ordered In0.5Ga1.5O3 (R3, no. 146); PET-OMAD-S (machine-learned potential); volume: 10.4 Å³/atom
SnCuAuAg (P3m1, no. 156), biaxial ε_∥ = -3%, (0001) plane; PET-OMAD-S (machine-learned potential); volume: 18.5 Å³/atom
Co3Pt4Fe (P-4m2, no. 115), biaxial ε_∥ = +1.5%, (001) plane; MACE-MPA-0 (machine-learned potential); volume: 13.8 Å³/atom
CrWP2Cl2 (P-6m2, no. 187); rev-vdW-DF2; volume: 16.3 Å³/atom
NbTe4 (P4/mcc, no. 124); PBE; volume: 30.3 Å³/atom; vs experimental value: volume 28.88 Å³/atom (diffraction)
ordered GeS0.25Se0.75 (Pm, no. 6), 8 GPa; rev-vdW-DF2; volume: 19.5 Å³/atom
GaSnB2 (R-3m), at 7.5 GPa; LDA+SOC; volume: 12.2 Å³/atom
SiIn (Fm-3m); r²SCAN; volume: 21.9 Å³/atom
RuWN (I-4m2, no. 119); PBE; volume: 12.0 Å³/atom
W4VSi10 (I4/mmm, no. 139), 8 GPa; PBE; volume: 13.0 Å³/atom
WTiO5 (I4mm, no. 107); PET-OMAD-S (machine-learned potential); volume: 17.4 Å³/atom
cubic TiSrO3, uniaxial [001] strain of -1%; PBE; volume: 12.2 Å³/atom; vs experimental value: unstrained TiSrO3 (Pm-3m): volume 11.91 Å³/atom (diffraction)
Ta3S4 (C2/m), -2% uniaxial strain along [100]; PET-OMat-S (machine-learned potential); volume: 17.4 Å³/atom
GeHfN2 (R-3m, no. 166); PBE; volume: 13.0 Å³/atom
cubic perovskite HfSrO3; LAK; volume: 14.1 Å³/atom
Te-I; LDA; volume: 32.1 Å³/atom; vs experimental value: volume 33.77 Å³/atom (diffraction)
ZrAsF (P-6m2, no. 187), 2 GPa; rev-vdW-DF2; volume: 15.6 Å³/atom
Mn3Ni3GeP2 (P-6); SevenNet-l3i5 (machine-learned potential); volume: 11.9 Å³/atom
La2O3 (P6/mmm, no. 191), relaxed from P-62m; PBEsol; volume: 22.3 Å³/atom; vs experimental value: La2O3 (Ia-3): volume 18.62 Å³/atom (diffraction)
LaO (R3m, no. 160); PBE; volume: 22.7 Å³/atom
RuBN2 (P-6m2, no. 187); rVV10; volume: 12.2 Å³/atom
Ag2InAsO4 (I-42m, no. 121); PBE; volume: 16.9 Å³/atom
Sn4As3 (R-3m, no. 166); optB88-vdW; volume: 27.7 Å³/atom; vs experimental value: volume 24.76 Å³/atom (diffraction)
ZrTi4N5 (R-3m), +0.8% biaxial strain in the (0001) plane; LDA; volume: 9.7 Å³/atom
cubic BiRb3 (Fm-3m, no. 225), uniaxial [111] strain of +0.75%; PBE+D3; volume: 46.6 Å³/atom
Zr2N2O (C2/m); r²SCAN; volume: 12.2 Å³/atom
TlLiTi4O8 (F-43m); MACE-MPA-0 (machine-learned potential); volume: 12.2 Å³/atom
TaSi2 (I4/mmm, no. 139); PET-MAD-S 1.6 (machine-learned potential); volume: 14.3 Å³/atom; vs experimental value: TaSi2 (P6422): volume 14.47 Å³/atom (diffraction)
ordered NbAs0.25P0.75 (Cc, no. 9), ordering with Cc symmetry, 50% of pairs unlike; PBEsol; volume: 15.9 Å³/atom
SnInTe2 (P4/mmm, no. 123), biaxial ε_∥ = -0.5%, (001) plane; MACE-MPA-0 (machine-learned potential); volume: 31.8 Å³/atom
bct Sn (I4/mmm, no. 139), relaxed from I4/mmm; LDA; volume: 25.7 Å³/atom; vs experimental value: volume 29.51 Å³/atom (diffraction)
AlNiCo (P3m1, no. 156); MACE-MPA-0 (machine-learned potential); volume: 11.9 Å³/atom